Computed values

Calculations on COS in R3m with PET-OMat-S+D3(BJ) (machine-learned potential) (remark: without LO-TO splitting) yield a highest zone-center phonon frequency of 2027 cm⁻¹. Measurements on COS (R3m) find a highest zone-centre phonon of 2004 cm⁻¹ (film, 65 K, infrared transmission at normal incidence).